{"compound": "Sr₂SSe", "space_group": "R3m", "method": "r2SCAN-L", "calculated lowest direct bandgap [eV]": 3.005}
{"compound": "GaIn₃Ca₂Te₈", "space_group": "Pm", "method": "HSE06", "calculated lowest direct bandgap [eV]": 1.753}
{"compound": "Zn₂La₂AsSbO₂", "space_group": "P4mm", "system": "+2.4% biaxial strain in the (001) plane", "method": "r2SCANh", "calculated lowest direct bandgap [eV]": 0.883}
{"compound": "PdS₂Cl₆", "space_group": "P1̄", "system": "at 2 GPa", "method": "HSE12", "calculated lowest direct bandgap [eV]": 3.395}
{"compound": "Sc₂HgSeTe₃", "space_group": "P1", "method": "B1WC", "calculated lowest direct bandgap [eV]": 2.152}
{"compound": "PbSrSSe", "space_group": "R3m", "system": "on the lattice of BaPbSSe", "method": "MN12-SX", "calculated lowest direct bandgap [eV]": 2.470}
{"compound": "B₃AlP₃As", "space_group": "Amm2", "system": "at 1.5 GPa", "method": "HSE06", "calculated lowest direct bandgap [eV]": 0.739}
{"compound": "LuMgNO", "space_group": "P4/mmm", "method": "r2SCAN50", "calculated lowest direct bandgap [eV]": 5.028}
{"compound": "Cs₂H₂S", "space_group": "C2/c", "method": "evGW0@r2SCAN", "calculated lowest direct bandgap [eV]": 5.168}
{"compound": "ZnMgBa₆O₈", "space_group": "R32", "method": "HISS+SOC", "calculated lowest direct bandgap [eV]": 4.120}
{"compound": "Al₃GaN₄", "space_group": "R3̄m", "method": "HSE06", "calculated lowest direct bandgap [eV]": 5.361, "experimental value": "Al0.75Ga0.25N (alloy, wurtzite, P63mc): band gap = 5.25 eV (film, 300 K, deep-UV photoluminescence)"}
{"compound": "K₃H₂F", "space_group": "I4/mmm", "method": "GW (G0W0 from r2SCAN)", "calculated lowest direct bandgap [eV]": 7.167}